Computed values

GGA-PBE run on ordered Sn0.75Ge0.25 (space group P-4m2, no. 115), biaxial ε∥ = -1.6%, (001) plane finished: density of states within about 0.2 eV of the Fermi level = 0.090 states/eV per atom, energy relative to the unstrained cell = 3.599 meV/atom, mean in-plane stress, positive in tension = -1.088 GPa
SevenNet-0 (machine-learned potential) run on NiAs-type SnCu, under 9 GPa finished: volume = 18 Å³ per atom; vs experiment: SnCu (P63/mmc) at ambient pressure: volume = 19.33 Å³/atom (diffraction)
MACE-MPA-0+D3(BJ) (machine-learned potential) run on Sc2Se2Te (space group R3m, no. 160), biaxial ε∥ = -1.5%, (0001) plane finished: lowest optical phonon at the zone centre (negative if imaginary) = 64.78 cm⁻¹
AM05 run on GeSi2O6 (space group C2, no. 5) (remark: doubtful) finished: hole mass (harmonic mean over directions) = 3.443 m_e
MACE-MPA-0 (machine-learned potential) run on InGaSbAs (space group R3m) finished: formation energy = -0.2 eV per atom
DFT-LDA run on CSiO4 (space group P21, no. 4) finished: hole mass (harmonic mean over directions) = 2.472 m_e
r²SCAN run on indium gallium aluminum nitride (InGaAlN3) (space group P3m1, no. 156), +2.25% (0001) biaxial strain, out-of-plane dimension fixed finished: hole mass (harmonic mean over directions) = 0.561 m_e
GGA-PBE run on ordered Zr0.25Ti0.75O2 (space group Cm, no. 8), biaxial ε∥ = +0.8%, (100) plane finished: volume = 13 Å³ per atom
HSE06@PBE run on InBN2 (space group P3m1, no. 156) finished: calculated smallest direct gap = 1.875 eV
HSE run on Ba3ZrTi2O9 (space group Pmm2), at 16 GPa finished: calculated smallest direct gap = 3.701 eV
DFT-LDA run on MoP (molybdenum phosphide) (space group P-6m2, no. 187), uniaxial [0001] strain of -2.4% finished: lowest optical phonon at the zone centre (negative if imaginary) = 421.8 cm⁻¹
GGA-PBE run on NbTi3Si2Ge2 (space group Pm), +1.5% biaxial strain in the (001) plane finished: density of states at the Fermi level = 0.648 states/eV per atom, energy relative to the unstrained cell = 3.366 meV/atom, mean in-plane stress, positive in tension = 2.224 GPa
PBE+D3(BJ) run on lithium barium phosphide (LiBaP) (space group P-62m, no. 189), biaxial ε∥ = +2.4%, (0001) plane finished: energy relative to the unstrained cell = 5.520 meV/atom, mean in-plane stress, positive in tension = 1.411 GPa
GGA-PBE run on Hf-Zr-Al compound Hf2ZrAl (space group Pmm2, no. 25), +1.6% (010) biaxial strain, out-of-plane dimension fixed finished: density of states within about 0.2 eV of the Fermi level = 0.889 states/eV per atom, mean Fermi velocity = 2.649 10⁵ m/s, energy relative to the unstrained cell = 7.535 meV/atom, mean in-plane stress, positive in tension = 3.435 GPa
HSE06@PBE run on PbHf2SiO8 (space group Imm2, no. 44) finished: calculated band gap = 2.7 eV
r²SCAN run on chromium copper carbide (Cr2Cu2C) (space group P4/mmm, no. 123) (remark: not the ground state; doubtful: the run may have ended in a false, metastable or unconverged electronic or spin state) finished: magnetic moment = 1.3 μB per atom
DFT-LDA run on strontium zirconium niobium oxide (Sr2ZrNbO6) (space group P4/mmm, no. 123) finished: volume = 13 Å³ per atom
GGA-PBE run on 3R-CuRhO2, biaxial ε∥ = +1.2%, (0001) plane finished: volume = 12 Å³ per atom; vs experiment: unstrained CuRhO2 (R-3m): volume = 11.71 Å³/atom (diffraction)
GGA-PBE run on scandium aluminum indium nitride (Sc2AlIn3N6) (space group P1, no. 1), biaxial ε∥ = -1.5%, (010) plane finished: energy relative to the unstrained cell = 4.246 meV/atom, mean in-plane stress, positive in tension = -2.985 GPa
rev-vdW-DF2 run on Cd2SSe (space group P4/nmm) finished: volume = 22 Å³ per atom
revTPSS run on lead tin titanium oxide (PbSnTi2O6) (space group P4/mmm, no. 123) (remark: doubtful) finished: electron effective mass = 0.65 electron masses
GGA-PBE run on niobium titanium oxide (NbTi3O8) (space group C2/m, no. 12) finished: calculated band gap = 0.0 eV
MACE-MPA-0 (machine-learned potential) run on PtGe (platinum monogermanide) (space group P213, no. 198) finished: highest zone-centre vibration of the computed cell = 158.7 cm⁻¹
GGA-PBEsol run on ZrTi2N3 (space group P-3m1), P-3m1 order with 33% unlike pairs finished: volume = 10 Å³ per atom
DFT-LDA run on Y-Mn-Al compound YMn2Al3 (space group P6/mmm, no. 191) (remark: doubtful: it includes the strain energy of another functional's geometry) finished: formation energy = -0.2 eV per atom
GGA-PBEsol run on Ca3Li3SbPAs (space group P-6, no. 174) finished: calculated band gap = 1.0 eV
MACE-MPA-0 (machine-learned potential) run on Cd2Hg2S3Se (space group R3m) finished: shear modulus (Hill average) = 14.35 GPa, Young's modulus (Hill average) = 39.03 GPa, elastic constant C11 = 71.17 GPa, elastic constant C12 = 35.96 GPa, elastic constant C13 = 31.26 GPa, elastic constant C33 = 79.13 GPa
SevenNet-l3i5 (machine-learned potential) run on lanthanum bismuth titanium oxide (LaBiTi2O6) (space group P4/mmm, no. 123) finished: shear modulus (Hill average) = 42.55 GPa, Young's modulus (Hill average) = 117.1 GPa, elastic constant C11 = 279.3 GPa, elastic constant C12 = 111.7 GPa, elastic constant C13 = 103.5 GPa, elastic constant C33 = 232.3 GPa
r²SCAN run on ordered W0.25Mo0.75N (space group C2/m, no. 12), uniaxial [010] strain of -3% finished: lattice constant a = 12.48 Å, lattice constant b = 2.768 Å, lattice constant c = 4.989 Å, density = 11.07 g/cm³, mean distance to the nearest neighbour = 2.157 Å, shortest distance from N to its first shell of neighbours = 2.147 Å
RPBE+D3 run on GaP (gallium(III) phosphide), biaxial ε∥ = +2.4%, (001) plane finished: hole mass (harmonic mean over directions) = 0.187 m_e, energy relative to the unstrained cell = 9.180 meV/atom, mean in-plane stress, positive in tension = 2.873 GPa; vs experiment: unstrained GaP (F-43m): hole mass = 0.5 m_e (298 K)
GGA-PBE run on Sn3GeSi2N8 (space group Pm, no. 6) finished: volume = 14 Å³ per atom
TPSS run on epsilon-FeSi-type nickel monosilicide finished: density of states within about 0.2 eV of the Fermi level = 0.335 states/eV per atom